Task: estimate the r²SCAN+rVV10 result for ArAs2 (space group P63/mmc).
Answer: E_form -0.01 eV/atom

Q: What does HSE06 hybrid DFT give for trigonal In₃CaP₃ (space group P3m1)?
A: The assured HSE06 complexity factor for holes is 2.6, the assured hole density-of-states effective mass (HSE06) is 0.45 mₑ, the minimum direct CB1–CB2 splitting near the CBM (HSE06, up to 5 eV) is 0.4 eV and the averaged effective mass of the heavier carrier type with the HSE06 hybrid functional is 0.24 mₑ.

Q: What does r2SCAN meta-GGA give for YAuPb (space group F-43m)?
A: The volume is 26.2 Å³/atom.
In experiments on YAuPb (F-43m), the volume is 25.39 Å³/atom (diffraction).

Task: estimate the DFT (PBEsol) result for orthorhombic BaS₂C₂N₂ (space group Pnnm).
Answer: E_form -0.43 eV/atom

Q: What does r²SCAN+rVV10 give for orthorhombic ordered Na₀.₅Li₀.₅I (space group Pmc2₁)?
A: The volume is 37.3 Å³/atom.

Q: What does a learned potential, Reuss's bound at 300 K, on a structure that the potential relaxed and DFT didn't give for rhombohedral CoZnO₂ (space group R-3m)?
A: The MLIP-predicted bulk modulus (Reuss average) at 300 K is 186.9 GPa.

Task: estimate the r2SCAN meta-GGA result for trigonal AlNiSi₂ (space group P3m1).
Answer: lowest intraband plasma frequency over all polarization directions 0.14 eV, ωp (maximum over directions) 5.11 eV, rms Fermi velocity 6.41 10⁵ m/s, resistivity–mean free path product 19.5 10⁻¹⁶ Ω m², ρ × λ (best axis) 13.0 10⁻¹⁶ Ω m² and current spin polarization P (majority minus minority) 0.0 %

Q: What does r²SCAN+rVV10 give for rhombohedral Ti₂CdSi₂N₅ (space group R-3m)?
A: The crystallographic density Dx is 4.80 g cm⁻³, the cohesive energy of the solid is 5.85 eV/atom and the D(EF) is 0.18 per eV per atom.